Q: What does DFT-PBE give for InAlO3 [R3] (+2.25% biaxial strain in the (0001) plane)?
A: The mean electron mass is 0.26 m_e.

Q: What does MS2 give for HgZrNSb [P3m1] (on the lattice of HgTiNSb)?
A: The mean Fermi velocity is 3.203 10⁵ m/s.

Q: What does SevenNet-0 (machine-learned potential) give for InSc3N4 [R-3m, rhombohedral]?
A: The volume is 11.8 Å³/atom.

Task: estimate the PBE+D3(BJ) result for BiTaSe4 [Cm] (+2% biaxial strain in the (100) plane).
Answer: longest distance from Se to its first shell of neighbours 2.971 Å and strain normal to the (100) plane -1.302 %

Experimentally, Fe0.5Pd0.5 (alloy, Fm-3m) has a saturation moment per atom of 1.604 μB.
Q: What does DFT-PBEsol give for FePd [P-6m2, hexagonal]?
A: The net moment is 1.57 μB/atom.

Q: What does LAK give for M'-type TaLuO4 ([010] axis strained by +1.5%, remaining dimensions unchanged)?
A: The mean electron mass is 2.09 m_e.

Task: estimate the DFT-r2SCAN result for 6H-GeC (P63mc (form 1) before relaxation).
Answer: bulk modulus 190 GPa

Task: estimate the DFT-r2SCAN result for NbHf2TiO8 [P2, monoclinic] ([010] axis strained by +1.5%, remaining dimensions unchanged) (remark: doubtful: the average over energy may be far from the value at the Fermi level itself, and can even change the other way).
Answer: density of states within about 0.4 eV of the Fermi level 0.222 states/eV per atom and spin polarisation near the Fermi level 82.07 %

Q: What does PET-OMAD-S+D3(BJ) (machine-learned potential) give for Li2K2AsBr [R3m, rhombohedral] (under 1 GPa pressure)?
A: The volume is 28.7 Å³/atom.

Task: estimate the SevenNet-0 (machine-learned potential) result for Zr4ZnGeC2 [P-6m2] (+1.2% uniaxial strain along [11-20]).
Answer: volume 17.2 Å³/atom

Q: What does PET-OMat-S (machine-learned potential) give for MgPbCs2Br6 [P4/mmm, tetragonal]?
A: The volume is 38.3 Å³/atom.

Q: What does DFT-r2SCAN give for Zn4MgO5 [I-4m2, tetragonal]?
A: The hole mass (harmonic mean over directions) is 0.769 m_e.

Q: What does DFT-PBE give for TiNb7N8 [Pmmm]?
A: The density of states within about 0.4 eV of the Fermi level is 0.469 states/eV per atom.

Task: estimate the DFT-PBE result for ZrHfO4 [Cmmm, orthorhombic] ((001)-plane biaxial strain: +3%).
Answer: energy relative to the unstrained cell 22.81 meV/atom and mean in-plane stress, positive in tension 9.121 GPa

In experiments on TiN (Fm-3m), the shear modulus is 192 GPa (cubic), the Young's modulus is 350 GPa, the C11 is 631 GPa (cubic), the C12 is 165 GPa (cubic) and the C44 is 170 GPa (cubic).
Q: What does AM05 give for delta-TiN?
A: The density of states within about 0.2 eV of the Fermi level is 0.398 states/eV per atom, the shear modulus (Hill average) is 202.5 GPa, the Young's modulus (Hill average) is 495.4 GPa, the elastic constant C11 is 640.3 GPa, the elastic constant C12 is 127.2 GPa and the elastic constant C44 is 172.8 GPa.

Task: estimate the PBE+D3(BJ) result for AlGa2NP2 [Imm2, orthorhombic].
Answer: calculated band gap 0.47 eV

Q: What does DFT-PBE give for GaAlNP [P3m1] (+2.4% uniaxial strain along [11-20])?
A: The volume is 16.2 Å³/atom.

Measurements on unstrained MgTe (β, wurtzite, P63mc) find a band gap of 3.49 eV (direct).
Task: estimate the GW (G0W0 from PBE) result for wurtzite MgTe [P6_3mc, hexagonal] ((0001)-plane biaxial strain: +2%).
Answer: calculated smallest direct gap 3.311 eV

Q: What does DFT-HSE06 give for W2SSe2Te [P3m1] (P3m1 order with 5% unlike pairs)?
A: The calculated band gap is 1.06 eV.

In the lab, V4GaS8 (rhombohedral lacunar spinel, R3m) shows an ordered moment of 0.22 μB (for V, 1.5 K, powder neutron diffraction).
Task: estimate the WC result for V4GaS8 [F-43m].
Answer: density of states within about 0.4 eV of the Fermi level 0.398 states/eV per atom, spin polarisation near the Fermi level -25.46 % and largest spin moment on one atom 1.212 μB

Task: estimate the DFT (LDA) result for SnHfTe4 [P3m1, trigonal].
Answer: density of states within about 0.2 eV of the Fermi level 0.399 states/eV per atom

Task: estimate the DFT-PBEsol result for BaHfTi2O7 [Imma].
Answer: energy of formation -3.11 eV/atom

Task: estimate the DFT-r2SCAN result for NiRuGe4 [R-3m, rhombohedral] (constrained to the RuNiSi4 lattice).
Answer: density of states within about 0.2 eV of the Fermi level 0.316 states/eV per atom

Task: estimate the DFT-PBEsol result for Hf3Si3N8 [R3, rhombohedral] (constrained to the Ge3Si3N8 lattice).
Answer: mean distance to the nearest neighbour 1.838 Å and mean distance from the Hf site to its 4 nearest neighbours 2.015 Å